First-principles data

WMoSe4 (space group P-6m2), +1% biaxial strain in the (0001) plane
functional: GFN1-xTB (tight binding)
mh* (harmonic average over directions): 0.631 m₀
strain energy per atom: 2.098 meV atom⁻¹
average in-plane stress (tensile positive): 1.736 GPa

MnTe (space group Cmcm)
functional: PBE
magnetic moment: 0.00 μB/atom

WO3 (space group Pm-3m), -2.4% uniaxial strain along [111]
functional: PBE
average volume per atom: 13.9 Å³/atom
lab value: unstrained WO3 (P21/c): volume 13.22 Å³/atom (diffraction)

KLaTi2O6 (space group Amm2, #38)
functional: SevenNet-0+D3(BJ) (machine-learned potential)
lowest Γ-point phonon frequency excluding acoustic modes (imaginary reported as negative): 53.71 cm⁻¹

LiPdMnF6 (space group P4_2nm, #102)
functional: PBE+U
magnetic moment: 0.44 μB/atom

In2AlAsSb2 (space group P3m1), -0.8% biaxial strain in the (0001) plane
functional: PBEsol
average volume per atom: 30.2 Å³/atom

BaCaTi2O6 (space group P4/mmm, #123)
functional: PBE
average volume per atom: 12.5 Å³/atom

SnO (space group Cmc2_1, #36)
functional: PBE+D3(BJ)
maximum distance from O to its first-shell neighbors: 2.423 angstrom

ThCr2Si2-type BaRh2As2, uniaxial strain ∥ [100]: +2%, transverse dimensions constant
functional: PBEsol
electronic density of states near the Fermi level (within about 0.2 eV): 0.711 states/eV per atom
strain energy per atom: 3.875 meV atom⁻¹
uniaxial stress σ (positive in tension): 2.958 GPa

GaP (space group R-3m)
functional: LDA
total energy per atom referenced to the wurtzite (B4) structure: 114.7 meV atom⁻¹

AgF2, 2D form
functional: rSCAN
work function: 7.27 eV

Pt8Ge3Si5 (space group Pm), +0.5% biaxial strain in the (001) plane
functional: PBEsol
average volume per atom: 15.5 Å³/atom

Mg6Zn2Te7Se (space group Imm2, #44), -2.25% equibiaxial strain in (001), other strain components zero
functional: LDA
calculated band-gap energy: 0.43 eV

ordered Rb0.5Li0.5Se (space group P6_3/mmc, #194)
functional: PET-OMat-S (machine-learned potential)
remark: without LO-TO splitting
ω_max(Γ): 222 cm⁻¹

Fe2Pt3Pd3 (space group P4mm, #99), under biaxial strain of +1.6% in the (001) plane
functional: PBEsol
remark: doubtful
strain energy per atom: 5.638 meV atom⁻¹

L10 NiZn (space group P4/mmm), -1.6% biaxial strain in the (001) plane
functional: PBE
remark: without LO-TO splitting
ω_max(Γ): 252 cm⁻¹